DFT results

actinium copper silicide (AcCuSi) (P6_3/mmc, #194), (10-11) surface plane by r2SCAN -> surface energy γ 1.20 J m⁻²
CaNiSiH (P4/nmm, #129) by r2SCAN+rVV10 -> cell volume per atom 14.7 Å³/atom
Zr-Pd-Au compound ZrPd2Au (I4/mmm, #139) by r2SCAN -> cell volume per atom 16.7 Å³/atom
LiDySe2 (R-3m) by r2SCAN -> shear elastic modulus 27 GPa, Young's modulus (Y) 68 GPa
brownmillerite barium indate by r2SCAN -> cell volume per atom 17.0 Å³/atom [experimental value: volume = 16.97 Å³/atom (diffraction)]
thorium rhodium antimonide (ThRhSb) (F-43m, #216), (100) surface plane by r2SCAN+rVV10 -> ionization energy (IE) calculated with a semilocal XC functional 4.03 eV, electron affinity (semilocal DFT) 3.13 eV
lithium palladium fluoride (Li2PdF4) (I4/m, #87) by r2SCAN+rVV10 -> cell volume per atom 12.4 Å³/atom
calcium cobalt aluminum silicide (Ca4Co2Al4Si9) (P-3m1, #164), (01-13) surface plane, without spin polarization by r2SCAN -> surface energy γ 1.12 J m⁻²